First-principles data

1. AlGaTe2, Pb substituting for Ga in a sheet, 20% Pb: PBEsol ionization potential (IP) 4.35 eV
2. brucite MgH2O2 in P-3m1, sheet, 2 layers: LDA EA 1.18 eV
3. MnFe2Co in Cmmm, (010) surface, 3.9 Å film: PBEsol (remark: doubtful) surface formation energy 2.63 J/m^2
4. W4Se5S3 in Cm, V_S^× (site 1 of 3), 24-atom cell, from the pure elements: LDA (remark: doubtful: it includes the strain energy of another functional's geometry) E_f 4.01 eV
5. LiZnP in F-43m, Ga_Zn, 6.25% Ga: PBEsol (remark: doubtful: the moment doesn't fit the electron count, so bands are partly filled on this k-mesh) net magnetic moment of the simulation cell (spin only) 0.704 μB, maximum site-projected spin moment 0.097 μB
6. (110)-oriented Fe3Ni2 surface in C2/m, 11.2 Å film: PBE (remark: doubtful: it includes the strain energy of another functional's geometry) surface formation energy 2.80 J/m^2
7. (001)-oriented BaNi2As2 surface in C2/m, 3.9 Å film: PBEsol density of states N(E) averaged over approximately EF ± 0.2 eV 0.478 states/eV per atom
8. (100)-oriented MgHgZnTe3 surface in Imm2, 4.5 Å film: PBE ionization potential (IP) 5.19 eV
9. Pt3NiAl4 in R3, Co_Ni, 1 in 4: PBEsol lattice constant a 6.807 Å, cell length c 8.304 Å, average of the 7 shortest interatomic distances from the doping site 2.538 Å, relative change in volume per atom -0.076 %
10. (110)-oriented CsCl-type RuSi surface in Pm-3m, 10.4 Å film: PET-OMat-S (machine-learned potential) surface formation energy 1.54 J/m^2
11. (100)-oriented TiSi surface in Cmmm, 9.0 Å film: PBEsol E_vac − EF 3.92 eV
12. PbSi5Ge3C3 in Cm: PBEsol formation energy per atom 0.38 eV per atom
13. HfZrCN in P3m1: r2SCAN lattice constant a 3.205 Å, cell length c 5.529 Å
14. rhombohedral GeSe, isolated sheet, 2 layers: HSE06@PBE calculated Eg 1.54 eV; vs expt.: GeSe (Pnma): band gap 1.26 eV (nanostructure, 4 layers, diffuse reflectance)
15. SnGeO4, thin (001)-oriented layer, about 8 Å thick ({101} on the underlying tetragonal axes), with Se for the outermost O: HSE06 calculated Eg 0.76 eV
16. Pb4S3O, isolated sheet: HSE06@PBE calculated Eg 1.54 eV
17. In2Ga3BAl2P8 in Pm: r2SCAN hole effective mass (harmonic mean over directions) 0.268 m0, formation energy referenced to the Amm2 phases of InGa2AlP4 and InB2AlP4 21.27 meV per atom
18. γ-Si3N4 in Fd-3m, V_N^×, 28-atom cell: r2SCAN (remark: doubtful) calculated maximum gap around the Fermi energy 1.265 eV; vs expt.: undoped Si3N4 (c (cubic), Fd-3m): band gap 4.8 eV
19. V2MoO8, Ti_V (site 2 of 2) in a sheet, 1 in 6: r2SCAN (remark: doubtful) EA 8.60 eV
20. (010)-oriented GeSi2N4 surface in P21/m, 7.4 Å film: LDA (remark: doubtful: it includes the strain energy of another functional's geometry) surface formation energy 2.83 J/m^2
21. Fe2Ni3 in Immm: PBE net magnetization 1.43 μB/atom; vs expt.: Fe0.4Ni0.6 (alloy, Fm-3m): saturation moment per atom 1.5 μB (magnetisation)
22. Sn3GeO8 in C2/m, vanadium dopant on a tin site (site 1 of 2), 1 in 12: r2SCAN net magnetic moment of the simulation cell (spin only) 1 μB, maximum site-projected spin moment 0.821 μB
23. 3C-SiC in F-43m, (110) surface, 7.7 Å film, hydrogen-capped: HSE06@PBE EA 2.67 eV
24. Li2Ga2Se3S in Cm, (010) surface, 9.8 Å film: PBEsol EA 4.42 eV
25. SiGe in Cm, V_Si^× (next to 1 Ge and 3 Si), 36-atom cell, Ge-rich: rev-vdW-DF2 (remark: doubtful: it includes the strain energy of another functional's geometry) E_f 2.47 eV
26. fluorite-type CoSi2 in Fm-3m, (111) surface, 9.2 Å film: PBE (remark: doubtful: it includes the strain energy of another functional's geometry) surface formation energy 1.49 J/m^2
27. Cu2GaAlO4 in P-6m2: MACE-MPA-0 (machine-learned potential) GH 63.99 GPa, modulus of elasticity (Hill average) 168.2 GPa, C11 232.4 GPa, C12 79.18 GPa, C13 86.78 GPa, C33 442.8 GPa
28. fcc Au, Cu_Au, 1 in 27: PET-OMat-S (machine-learned potential) substitution energy -0.10 eV
29. (0001)-oriented Li2MnO2 surface in P-3m1, 5.2 Å film: PBEsol maximum site-projected spin moment 4.393 μB
30. (11-20)-oriented HgMgSeTe surface in R3m, 13.5 Å film: PBE ionization potential (IP) 5.27 eV
31. Na2Zn2O3 in P43212, N_O (4-fold site), 1 in 12: r2SCAN net magnetic moment of the simulation cell (spin only) 1 μB
32. murashkoite (FeP): r2SCAN (remark: not the ground state) calculated Eg 0.00 eV